| Crystal | Space group | measured | Functional | Remark | Result |
|---|---|---|---|---|---|
| Mn2FeSbO6 | P21/c, No. 14 | Mn2FeSbO6 (ilmenite-type, Fe/Sb disordered, R-3): saturation moment per atom 0.435 μB (ceramic, 10 K, SQUID magnetometry) | r2SCAN+U | - | maximum magnetic moment on an individual atom 4.20 μB; magnetization 0.00 T; min(E_non-FM) − E_FM -39 meV per magnetic atom |
| K2CoO2 | P21/c, No. 14 | - | r2SCAN+U | - | maximum magnetic moment on an individual atom 2.29 μB; magnetization 0.00 T; min(E_non-FM) − E_FM -53 meV per magnetic atom |
| HoMn6Sn6 | P6/mmm | ordered moment 8.43 μB (for Ho, quoted experimental value), saturation moment per atom 0.2508 μB (10 K, magnetization) | r²SCAN | 4f moments left out; the magnetic order is undecided | maximum magnetic moment on an individual atom 3.66 μB; magnetization 0.00 T; magnitude of the spin polarisation P at the Fermi energy 0.00 %; min(E_non-FM) − E_FM -1 meV per magnetic atom |
| Li3Ni4Cu | Pmna | - | r²SCAN | - | maximum magnetic moment on an individual atom 0.42 μB; magnetization 0.17 T; magnitude of the spin polarisation P at the Fermi energy 41 %; min(E_non-FM) − E_FM 7 meV per magnetic atom |